{"formula": "Ba₃TaNbTiO₉", "sg": "P3m1, #156", "xc": "PBEsol+DMFT", "maximum long-time d-shell magnetic moment in the paramagnetic phase [μ_B]": 0.324, "maximum instantaneous local moment of a d shell [μ_B]": 1.500, "mass enhancement factor": 1.325}
{"formula": "PtNi3GeSi3", "sg": "R3", "case": "Co substituting for Pt, 1 in 4", "xc": "OFR2", "remark": "doubtful: it includes the strain energy of another functional's geometry", "substitutional energy [eV]": -0.65}
{"formula": "β-CuCNS", "sg": "R3m, #160", "case": "Hf replacing Cu, 1 out of 8", "xc": "SCAN0", "remark": "doubtful", "calculated largest gap near EF [eV]": 1.924, "measured": "undoped CuCNS (beta, hexagonal (rhombohedral), R3m): band gap = 3.6 eV (powder, UV-visible absorption)"}
{"formula": "HfGeO₄ (hafnium germanate)", "sg": "I4₁/a, #88", "case": "Ir replacing Hf, 1 out of 10", "xc": "PBEsol", "net spin magnetization integrated over the cell [μ_B]": 1, "maximum local spin moment [μ_B]": 0.513}
{"formula": "intermetallic PtCu₄", "case": "(001) surface slab, ~7 Å thick, outermost Cu replaced by Fe", "xc": "r2SCAN", "net spin moment [μ_B/atom]": 1.33}
{"formula": "NaAcPo₂", "sg": "R3̄m, #166", "xc": "PET-MAD-S 1.6 (machine-learned potential)", "G_VRH [GPa]": 11.99, "aggregate Young's modulus Y (VRH) [GPa]": 30.34, "elastic stiffness coefficient c11 [GPa]": 48.84, "elastic stiffness coefficient c12 [GPa]": 16.11, "elastic stiffness coefficient c13 [GPa]": 13.76, "elastic stiffness coefficient c33 [GPa]": 22.96}
{"formula": "intermetallic Ti₂Pt", "case": "(100) surface slab, ~8 Å thick, outermost Pt replaced by Ag", "xc": "HSE06", "calculated energy gap [eV]": 0.00}
{"formula": "titanium cobalt silicide (TiCo₆Si₅)", "sg": "P2/m, #10", "case": "neutral vacancy on the Si sublattice (12-fold site), 48-atom host supercell, chemical potentials taken from the elemental phases", "xc": "PET-OMat-S (machine-learned potential)", "energy of formation [eV]": 0.66}
{"formula": "FeCo5", "sg": "P-3m1", "case": "(10-10) surface, 6.8 Å film", "xc": "HSE06", "remark": "doubtful: it includes the strain energy of another functional's geometry", "surface energy [J/m²]": 3.47}
{"formula": "intermetallic HfFeCo₄", "sg": "F4̄3m, #216", "xc": "r²SCAN+rVV10", "electronic DOS in a window of about ±0.4 eV centered on the Fermi energy [states/eV per atom]": 0.910, "spin polarisation near the Fermi level [%]": -56.64, "maximum local spin moment [μ_B]": 3.079}
{"formula": "BaIrSnGe", "sg": "P4/nmm", "case": "(100) surface, 10.5 Å film", "xc": "r²SCAN+D3(BJ)", "electronic DOS in a window of about ±0.2 eV centered on the Fermi energy [states/eV per atom]": 0.430}
{"formula": "lithium uranium bromide (Li₂UBr₆)", "sg": "P3̄1c, #163", "case": "2D sheet, 1 monolayer", "xc": "LDA+U", "remark": "not the ground state", "ionization potential (IP) [eV]": 7.58}